In4GaAl2P7 in R3m, No. 160 by SCAN (remark: doubtful: the cell isn't fully relaxed) => electron effective mass 0.14 m_e
RuMoWTiO8 in Pm, No. 6 by PBE => density of states within about 0.4 eV of the Fermi level 0.425 states/eV per atom, spin polarisation near the Fermi level 4.66 %
MoIrSiGe in Pmm2 by PET-OMat-S (machine-learned potential) => bulk modulus 209 GPa
cubic BAs in F-43m, No. 216 by SCAN => volume 14 Å³/atom [experiment: volume 13.63 Å³/atom (diffraction)]
Cs2SnF6 in P-3m1, No. 164 by rSCAN => theoretical band gap 6.6 eV
YHfCo11 in Imm2, No. 44, +2.25% [001]/[010] shear strain by PET-OMat-S (machine-learned potential) => energy relative to the unstrained cell 0.897 meV/atom, shear stress 0.982 GPa
Sr2TiTaO6 in P4/mmm, No. 123, +1.5% [110]/[001] shear strain by PBEsol => density of states within about 0.2 eV of the Fermi level 0.200 states/eV per atom, energy relative to the unstrained cell 0.727 meV/atom, shear stress 1.257 GPa
In2ScAlN4 in Cm, No. 8 by PET-OMat-S (machine-learned potential) => shear modulus (Hill average) 60.63 GPa, Young's modulus (Hill average) 158.4 GPa, Poisson's ratio (Hill average) 0.307, longitudinal speed of sound in a polycrystal 6.458 km/s, transverse speed of sound in a polycrystal 3.410 km/s, elastic Debye temperature 468.3 K
Pb2SnTiO6 in P4/mmm, No. 123 by LDA => theoretical smallest direct gap 1.778 eV
PtPdNi2Ge4 in Pm, No. 6 by PBEsol => density of states within about 0.2 eV of the Fermi level 0.364 states/eV per atom
ordered In0.5Ga0.5S, 2D form by PBE (remark: doubtful) => electron affinity 4.1 eV
Co3PdSi4 in R3, +2% biaxial strain in the (10-10) plane, other dimensions held by GFN1-xTB (tight binding) => energy relative to the unstrained cell 10.11 meV/atom, mean in-plane stress, positive in tension 6.082 GPa
LaF3 in Pnma, No. 62 by HSE06@PBE => theoretical smallest direct gap 10.29 eV [experiment: LaF3 (P-3c1): band gap 9.7 eV]
YPb3 in Pm-3m, No. 221 by PBE => volume 29 Å³/atom [experiment: volume 27.89 Å³/atom (diffraction)]
Ti8CN3 in C222, No. 21 by PBEsol => lattice constant a 5.840 Å, lattice constant b 8.795 Å, lattice constant c 5.843 Å, density 4.836 g/cm³, mean distance to the nearest neighbour 2.043 Å, shortest distance from C to its first shell of neighbours 2.058 Å
Li6AsO5Cl in F-43m, +1.5% biaxial strain in the (001) plane by PBEsol => density 2.568 g/cm³, mean distance to the nearest neighbour 1.935 Å, shortest distance from Li to its first shell of neighbours 1.946 Å, longest distance from Li to its first shell of neighbours 1.976 Å, strain normal to the (001) plane -1.371 %
diamond-cubic Ge by PBEsol => density 5.277 g/cm³, mean distance to the nearest neighbour 2.458 Å, lattice constant a 5.676 Å, mean distance from the Ge site to its 4 nearest neighbours 2.458 Å [experiment: density 5.3 g/cm³ (diamond, 300 K), a = 5.657 Å (single crystal, p-type, net acceptors 3e16 cm-3)]
CoAgAl in P3m1, No. 156, +0.8% (0001) biaxial strain by PBE => lattice constant a 2.828 Å, lattice constant c 6.349 Å, density 7.320 g/cm³, mean distance to the nearest neighbour 2.544 Å, shortest distance from Ag to its first shell of neighbours 2.769 Å, longest distance from Ag to its first shell of neighbours 2.829 Å
Co2InSb in P2_1, No. 4 by r2SCAN (remark: doubtful: the average over energy may be far from the value at the Fermi level itself, and can even change the other way) => density of states within about 0.2 eV of the Fermi level 0.562 states/eV per atom
AgCu4CoSn2 in R3m, No. 160 by PBEsol => density 9.552 g/cm³, mean distance to the nearest neighbour 2.558 Å, lattice constant a 4.321 Å, lattice constant c 21.24 Å, mean distance from the Co site to its 8 nearest neighbours 2.588 Å
AsBi3 in Cm, No. 8 by optB88-vdW => density of states within about 0.2 eV of the Fermi level 0.270 states/eV per atom, mean Fermi velocity 7.068 10⁵ m/s
NaOH in R3m, +2.25% shear strain between [0001] and [11-20] by PBE => theoretical smallest direct gap 3.507 eV
CuSn4AuBi4 in C2, No. 5, +0.8% (001) biaxial strain by PBE+D3(BJ) => theoretical band gap 0.0 eV
ordered Cs0.5K0.5F in P4/mmm, No. 123 by r²SCAN+D3(BJ) => volume 23 Å³/atom
GeSi2O6 in C2, No. 5, -3% (001) biaxial strain by PBEsol (remark: doubtful) => hole mass (harmonic mean over directions) 2.489 m_e
Ruddlesden–Popper Sr3Ti2O7 in I4/mmm, No. 139, -2.4% uniaxial deformation along [110] by PBE => electron effective mass 0.60 m_e
Bi2TaNb3Ge4Sb2 in I4mm, No. 107 by PBEsol => volume 19 Å³/atom
CrAl5 in P6_322, No. 182, +0.75% (0001) biaxial strain by MACE-MPA-0 (machine-learned potential) => energy relative to the unstrained cell 0.922 meV/atom, mean in-plane stress, positive in tension 1.312 GPa
CuAu-ordered In0.5Ga0.5P by PBE+D3 => electron effective mass 0.07 m_e [experiment: In0.5Ga0.5P (alloy, F-43m): electron mass 0.092 m_e (film, optically detected cyclotron resonance)]
IrNiSi in Amm2, No. 38 by LDA (remark: doubtful: it includes the strain energy of another functional's geometry) => formation energy -0.5 eV/atom
Mn2VSbS5, 2D form by MS2 => theoretical band gap 0.0 eV
InGaZnO4 in R3m, No. 160 by PBE => lattice constant a 3.356 Å, lattice constant c 26.11 Å, density 6.140 g/cm³, mean distance to the nearest neighbour 2.009 Å, shortest distance from In to its first shell of neighbours 2.216 Å, longest distance from In to its first shell of neighbours 2.220 Å [experiment: InGaZnO4 (R-3m): density 6.1 g/cm³ (single crystal, epitaxial film, X-ray reflectivity)]